NiCu3 (Pmmn), (001) surface, 12.9 Å thin film
functional: HSE12s
remark: doubtful
density of states within about 0.2 eV of the Fermi level: 0.252 states/eV per atom

Ti2PdN (R-3m), (11-20) surface, 4.4 Å thin film
functional: PBEsol
surface energy: 2.29 J/m²

Fe2P2O7 (C2/m), (010) surface, 11.9 Å thin film
functional: r²SCAN
remark: doubtful: the cells may differ in a second way, such as a distortion that only some of them made, so their differences needn't come from the stated change
electron affinity: 3.44 eV

SrBi2O6 (P-31m), Hf substituting for Bi, 1 in 6
functional: PBEsol
substitution energy: -5.55 eV

BaCaAsF, thin (101)-oriented layer, thickness: approx. 8 Å, indexing: ordered cell, substitution: Cd for outermost Ca
functional: r²SCAN
electron affinity: 2.57 eV

TaNb7N5 (Amm2), neutral vacancy on the Nb sublattice (VNb) (site 1 of 4), calculated in a cell of 26 atoms
functional: r²SCAN
density of states within about 0.4 eV of the Fermi level: 0.482 states/eV per atom

Al3B3N3SbP2 (P31m)
functional: r²SCAN
formation energy: -0.69 eV per atom

CSn3 (Pmmn)
functional: rSCAN
calculated band gap: 0.00 eV

TiO2-II (Pbcn), Ag substituting for Ti, 12.5% Ag
functional: DD-r2SCANH
calculated widest gap near the Fermi level: 1.792 eV
calculated gap between filled and empty levels: 1.147 eV
net spin moment of the cell: 1 μB
largest spin moment on one atom: 0.371 μB
experimental value: TiO2 (Pbcn): band gap 3.18 eV (powder, nanostructure, valence-loss EELS and UV-VIS diffuse reflectance)

hP12-WB2, Ga incorporated on the B sublattice (GaB) (site 1 of 3), 12.5% Ga doping
functional: LDA
density of states within about 0.4 eV of the Fermi level: 0.369 states/eV per atom

MgHfPtPd (F-43m), (110) surface, 6.8 Å film
functional: r²SCAN
work function: 4.14 eV

Cs2IrCl4Br2 (I4/mmm)
functional: N12
density of states within about 0.2 eV of the Fermi level: 0.830 states/eV per atom
spin polarisation near the Fermi level: -79.41 %
largest spin moment on one atom: 0.576 μB